DFT results

Si4Ge2CSn (P3m1), P3m1 order with 31% unlike pairs by DFT-PBEsol => computed E_g 0.00 eV
CdHgSSe (P3m1), under biaxial strain of -3% in the (0001) plane, other dimensions fixed by B3LYP => computed E_g 1.10 eV
ordered AlSe₀.₅S₀.₅ (P6̄m2), at the lattice parameters of Ga₂SeS by HSE06@PBE => computed E_g 1.72 eV
spinel CdCr2Se4 (Fd-3m) by DFT (LDA) => computed E_g 0.27 eV [measured: band gap = 1.3 eV (300 K)]
CuMnP (P4/nmm) by WC => computed E_g 0.00 eV
Nd₂O₂Se (P3̄m1), under biaxial strain of -2% in the (0001) plane by DFT-PBEsol => computed E_g 0.00 eV
NbS₂F (Amm2) by DFT-r2SCAN => computed E_g 0.20 eV
ordered In₁.₅Al₀.₅O₃ (R3), under biaxial strain of -0.8% in the (0001) plane by HSE06@PBE => computed E_g 3.15 eV
SiGe (R-3m), +1.5% biaxial strain in the (0001) plane, other dimensions held by DFT-HSE06 => computed E_g 0.99 eV [measured: Si0.5Ge0.5 (alloy, amorphous): optical gap = 1.43 eV (film, hydrogenated a-Si,Ge:H, about 50 at.% Ge, magnetron sputtered, Tauc plot)]
Co₅Ni (P2/m), under biaxial strain of -1.5% in the (001) plane by WC => computed E_g 0.00 eV
BiSbSTe₂ (R3m), under biaxial strain of +2% in the (0001) plane by PBE0@PBE => computed E_g 1.14 eV
Sr₂ZrPbS₆ (P3̄m1), P = 4.5 GPa by DFT-HSE06 => computed E_g 0.00 eV